Computed values

Calculations on Al2Ga3InN6 (#156) (-2.25% biaxial strain in the (0001) plane) with PET-OMAD-S+D3(BJ) (machine-learned potential) yield a volume of 11.1 Å³ per atom.
Calculations on AlGaSc2N4 (#123) with PET-OMat-S+D3(BJ) (machine-learned potential) yield a volume of 10.2 Å³ per atom.
With DFT (PBEsol), we obtain for Ni3Co2Si10 (#139) (-4.5% biaxial strain in the (001) plane, other dimensions held) a theoretical band gap of 0.00 eV.
In the lab, CuO (C2/c) shows a formation enthalpy of -37.2 kcal/mol, or -0.807 eV/atom (298 K). With DFT (PBEsol), we obtain for CuO (cupric oxide) (#131) (remark: doubtful) a formation energy of -0.58 eV per atom.
With DFT (PBEsol), we obtain for FeInNP (#25) (+3% biaxial strain in the (001) plane, other dimensions held) a density of states within about 0.2 eV of the Fermi level of 0.613 states/eV per atom, a mean Fermi velocity of 3.299 10⁵ m/s, an energy relative to the unstrained cell of 25.94 meV/atom and a mean in-plane stress, positive in tension of 8.505 GPa.
With DFT (PBEsol), we obtain for Sn5Si9 (#44) a density of 4.085 g/cm³, a mean distance to the nearest neighbour of 2.482 Å, a lattice constant a of 4.058 Å, a lattice constant b of 4.128 Å, a lattice constant c of 41.06 Å and a mean distance from the Sn site to its 4 nearest neighbours of 2.676 Å.
Calculations on a sheet of MnFeF4 with DFT (PBE) yield a theoretical band gap of 0.00 eV.
Calculations on α-Ti (P63/mmc) (+0.8% biaxial strain in the (0001) plane) with LDA (VWN) yield a density of states within about 0.2 eV of the Fermi level of 1.098 states/eV per atom.
Calculations on AsF5 (arsenic pentafluoride) (#87) (+1% biaxial strain in the (001) plane, other dimensions held) with GW (G0W0@PBE) yield a theoretical band gap of 7.77 eV.
Experimentally, NaNbO3 (Pbcm) has a formation enthalpy of -1315.9 kJ/mol (298 K). With MACE-MPA-0 (machine-learned potential), we obtain for T2-phase sodium niobate a formation energy of -2.57 eV per atom.
When ZnS (16-layer polytype, P63mc) is measured, the volume is 19.78 Å³/atom (diffraction). Calculations on ZnS (zinc sulfide) (#194) with rev-vdW-DF2 yield a volume of 16.8 Å³ per atom.
With PET-OMAD-S (machine-learned potential), we obtain for ZnPb6Se7 (#166) (+1.2% uniaxial strain along [0001]) a volume of 26.8 Å³ per atom.
In the lab, Si0.5Ge0.5 (alloy, amorphous) shows an optical gap of 1.43 eV (film, hydrogenated a-Si,Ge:H, about 50 at.% Ge, magnetron sputtered, Tauc plot). Calculations on SiGe (#53) (+1.5% shear strain between [100] and [010]) with PW91 yield a theoretical band gap of 0.43 eV.
Calculations on VCrF6Cl2 (#225) with DFT (PBE) yield a volume of 12.9 Å³ per atom.
With PET-OMat-S (machine-learned potential), we obtain for CoTiGe2 (#31) a volume of 14.5 Å³ per atom.
Calculations on WFeLa3O9 (#173) with PBE+U yield a net magnetic moment of 0.00 μB per atom.
With MACE-MPA-0+D3(BJ) (machine-learned potential), we obtain for ZnSnO3 (zinc metastannate) (#13) (-1% biaxial strain in the (001) plane) a lowest optical phonon at the zone centre (negative if imaginary) of 48.97 cm⁻¹.
In the lab, Si (Ia-3) shows a volume of 18.26 Å³/atom (diffraction). Calculations on Si (silicon) (#206) with RPBE yield a volume of 18.8 Å³ per atom.
Calculations on AuInS3 (#9) (-0.75% biaxial strain in the (001) plane) with DFT (PBEsol) yield a volume of 22.8 Å³ per atom.
Calculations on wurtzite InAs (P63mc) (-1.5% biaxial strain in the (0001) plane) with revPBE yield an energy relative to the unstrained cell of 4.989 meV/atom and a mean in-plane stress, positive in tension of -1.633 GPa.
With DFT (LDA), we obtain for NaLaTi2O6 (sodium lanthanum titanate) (#25) (at 10 GPa) (remark: doubtful) a mean electron effective mass of 0.56 electron masses.
With MACE-MPA-0 (machine-learned potential), we obtain for Pb2ZrTiO6 (Amm2) (+1.5% biaxial strain in the (001) plane) an energy relative to the unstrained cell of 4.912 meV/atom and a mean in-plane stress, positive in tension of 3.592 GPa.
Calculations on SnSiGe2 (P-4m2) (-3% uniaxial strain along [100]) with PET-MAD-S 1.6 (machine-learned potential) yield a lowest optical phonon at the zone centre (negative if imaginary) of 74.99 cm⁻¹.
Calculations on NaLaS2 (sodium lanthanum sulfide) (#141) (started as I41/amd) with PBE+D3(BJ) (remark: doubtful: it includes the strain energy of another functional's geometry) yield a formation energy of -2.00 eV per atom.
As measured, unstrained SrSe (NaCl type, Fm-3m) has a band gap of 3.81 eV (single crystal, 2 K, indirect, X conduction band to Gamma valence band). With HSE06@PBE, we obtain for SrSe (strontium selenide) (#225) (on the lattice of CaSe) a theoretical band gap of 2.74 eV.
With mBJ, we obtain for AlScN2 (#166) a mean electron effective mass of 0.47 electron masses.
Calculations on NiMnSe2 (#166) with MACE-MPA-0 (machine-learned potential) yield a volume of 17.8 Å³ per atom.
Calculations on WMoS3Se (P3m1) (-3% uniaxial strain along [0001]) with PBE+D3(BJ) (remark: doubtful) yield a mean electronic relative permittivity of 13.49 and a long-wavelength refractive index (mean over directions) of 3.673.
With DFT (PBEsol), we obtain for RuCoNiSi6 (P3m1) (+2% biaxial strain in the (0001) plane) a lattice constant a of 3.880 Å, a lattice constant c of 9.444 Å, a density of 5.222 g/cm³, a mean distance to the nearest neighbour of 2.329 Å, a shortest distance from Si to its first shell of neighbours of 2.257 Å and a longest distance from Si to its first shell of neighbours of 2.891 Å.
With DFT (PBEsol), we obtain for SnCdMg4O6 (#164) a mean electron effective mass of 0.78 electron masses.
With PET-OMAD-S (machine-learned potential), we obtain for a sheet of GeSe (germanium selenide) (+3% biaxial strain in its plane) an energy relative to the unstrained cell of 12.91 meV/atom and a mean in-plane stress, positive in tension of 1.558 N/m.
Calculations on Ga2AlN3 (#44) (+1.5% biaxial strain in the (001) plane) with PET-OMat-S (machine-learned potential) yield a volume of 11.5 Å³ per atom.